- LaAsO3 (P21/c): r2SCAN hydrostatic pressure coefficient of the energy gap -3.2 meV/GPa, calculated bandgap volume deformation potential α_V 0.25 eV, calculated derivative of the smallest direct gap with respect to ln V 0.26 eV, bulk modulus (K) 76.5 GPa
- 6H-PbI₂: r²SCAN+rVV10 hydrostatic pressure coefficient of the energy gap -144 meV/GPa, calculated bandgap volume deformation potential α_V 2.05 eV, calculated derivative of the smallest direct gap with respect to ln V 2.05 eV, bulk modulus (K) 14.2 GPa; vs experiment: PbI2 (P-3m1): bulk modulus = 15.3 GPa; PbI2 (phase not stated): pressure slope of the gap = -165 meV/GPa (80 K, shift of n = 1 exciton peak)
- K₃(B₁₂H₁₂)I (R3̄m): r2SCAN hydrostatic pressure coefficient of the energy gap 134 meV/GPa, calculated bandgap volume deformation potential α_V -2.19 eV, calculated derivative of the smallest direct gap with respect to ln V -2.42 eV, bulk modulus (K) 16.3 GPa
- LaY₃Cr₄O₁₂ (Pm): r²SCAN+U hydrostatic pressure coefficient of the energy gap 6.2 meV/GPa, calculated bandgap volume deformation potential α_V -1.24 eV, calculated derivative of the smallest direct gap with respect to ln V -1.40 eV, volume scaling exponent of the magnetic moment 0.25, bulk modulus (K) 201 GPa
- YbI₂ (P3̄m1): r²SCAN+rVV10 hydrostatic pressure coefficient of the energy gap -130 meV/GPa, calculated bandgap volume deformation potential α_V 1.91 eV, calculated derivative of the smallest direct gap with respect to ln V 1.82 eV, bulk modulus (K) 14.7 GPa
- Ca₃GaAs₃ (P6₃/m): r²SCAN+rVV10 hydrostatic pressure coefficient of the energy gap -35.7 meV/GPa, calculated bandgap volume deformation potential α_V 1.53 eV, calculated derivative of the smallest direct gap with respect to ln V 0.38 eV, bulk modulus (K) 43.0 GPa
- C23H29O4P (P1): r²SCAN+rVV10 hydrostatic pressure coefficient of the energy gap -105 meV/GPa, calculated bandgap volume deformation potential α_V 1.08 eV, calculated derivative of the smallest direct gap with respect to ln V 1.01 eV, bulk modulus (K) 10.3 GPa
- Zn₂NiTeO₆ (C2/c): r²SCAN+U hydrostatic pressure coefficient of the energy gap 31.7 meV/GPa, calculated bandgap volume deformation potential α_V -4.44 eV, calculated derivative of the smallest direct gap with respect to ln V -5.02 eV, volume scaling exponent of the magnetic moment -0.03, bulk modulus (K) 140 GPa
- GeSb6Te10 (R-3m): r²SCAN+rVV10 hydrostatic pressure coefficient of the energy gap -152 meV/GPa, calculated bandgap volume deformation potential α_V 4.62 eV, bulk modulus (K) 30.3 GPa
- V2CoIrGe2 (Pm): r2SCAN hydrostatic pressure coefficient of the energy gap -1.8 meV/GPa, calculated bandgap volume deformation potential α_V 0.35 eV, calculated derivative of the smallest direct gap with respect to ln V 0.35 eV, bulk modulus (K) 197 GPa
- Rb₂HgSe₂ (Ibam): r²SCAN+rVV10 hydrostatic pressure coefficient of the energy gap 96.9 meV/GPa, calculated bandgap volume deformation potential α_V -2.13 eV, calculated derivative of the smallest direct gap with respect to ln V -2.13 eV, bulk modulus (K) 22.0 GPa
- AgBiS₂ (R3̄m): r2SCAN hydrostatic pressure coefficient of the energy gap -14.1 meV/GPa, calculated bandgap volume deformation potential α_V 0.94 eV, calculated derivative of the smallest direct gap with respect to ln V 0.48 eV, bulk modulus (K) 66.8 GPa
- TcAlGe (I4mm): r2SCAN hydrostatic pressure coefficient of the energy gap -0.1 meV/GPa, calculated bandgap volume deformation potential α_V 0.03 eV, calculated derivative of the smallest direct gap with respect to ln V -1.32 eV, bulk modulus (K) 189 GPa
- Ca₈N₄S (F4̄3m): r2SCAN hydrostatic pressure coefficient of the energy gap 7.3 meV/GPa, calculated bandgap volume deformation potential α_V -0.40 eV, calculated derivative of the smallest direct gap with respect to ln V -0.40 eV, bulk modulus (K) 54.6 GPa
- Ba₂(BO₃)Br (P3̄m1): r2SCAN hydrostatic pressure coefficient of the energy gap 14.0 meV/GPa, calculated bandgap volume deformation potential α_V -0.63 eV, calculated derivative of the smallest direct gap with respect to ln V -0.63 eV, bulk modulus (K) 45.3 GPa
- PbBiO(PO₄) (P1̄): r2SCAN hydrostatic pressure coefficient of the energy gap -19.1 meV/GPa, calculated bandgap volume deformation potential α_V 0.80 eV, bulk modulus (K) 41.7 GPa
- C18H26K2N2O4S4 (P-1): r²SCAN+rVV10 hydrostatic pressure coefficient of the energy gap 8.3 meV/GPa, calculated bandgap volume deformation potential α_V -0.13 eV, calculated derivative of the smallest direct gap with respect to ln V -0.14 eV, bulk modulus (K) 16.2 GPa
- K₃TaS₄ (Pnma): r²SCAN+rVV10 hydrostatic pressure coefficient of the energy gap -16.7 meV/GPa, calculated bandgap volume deformation potential α_V 0.36 eV, calculated derivative of the smallest direct gap with respect to ln V 0.36 eV, bulk modulus (K) 21.3 GPa
- Ba5(AsO4)3Cl (P63/m): r2SCAN hydrostatic pressure coefficient of the energy gap 67.9 meV/GPa, calculated bandgap volume deformation potential α_V -4.04 eV, calculated derivative of the smallest direct gap with respect to ln V -3.96 eV, bulk modulus (K) 59.5 GPa
- rhombohedral BiFeO3 (R3c): r²SCAN+U hydrostatic pressure coefficient of the energy gap -10.7 meV/GPa, calculated bandgap volume deformation potential α_V 1.15 eV, calculated derivative of the smallest direct gap with respect to ln V 1.55 eV, volume scaling exponent of the magnetic moment 0.16, bulk modulus (K) 107 GPa; vs experiment: pressure slope of the gap = -58 meV/GPa (rhombohedral, single crystal, below 3.4 GPa, optical absorption under pressure), bulk modulus = 100 GPa (powder, synchrotron XRD in a diamond anvil cell at room temperature)
- C₆H₅NO₇PbS (P1̄): r²SCAN+rVV10 hydrostatic pressure coefficient of the energy gap -67.7 meV/GPa, calculated bandgap volume deformation potential α_V 1.47 eV, calculated derivative of the smallest direct gap with respect to ln V 1.46 eV, bulk modulus (K) 21.8 GPa
- Ba₅Sb₂O₂ (P4/mmm): r²SCAN+rVV10 hydrostatic pressure coefficient of the energy gap -21.1 meV/GPa, calculated bandgap volume deformation potential α_V 0.89 eV, calculated derivative of the smallest direct gap with respect to ln V 0.89 eV, bulk modulus (K) 42.2 GPa
- Ag₂SnSeS₂ (Cmc2₁): r²SCAN+rVV10 hydrostatic pressure coefficient of the energy gap 12.7 meV/GPa, calculated bandgap volume deformation potential α_V -0.67 eV, calculated derivative of the smallest direct gap with respect to ln V -0.67 eV, bulk modulus (K) 53.1 GPa
- Cu2As2O7 (C2/c): r2SCAN hydrostatic pressure coefficient of the energy gap -42.8 meV/GPa, calculated bandgap volume deformation potential α_V 2.58 eV, calculated derivative of the smallest direct gap with respect to ln V 2.60 eV, volume scaling exponent of the magnetic moment -0.07, bulk modulus (K) 60.2 GPa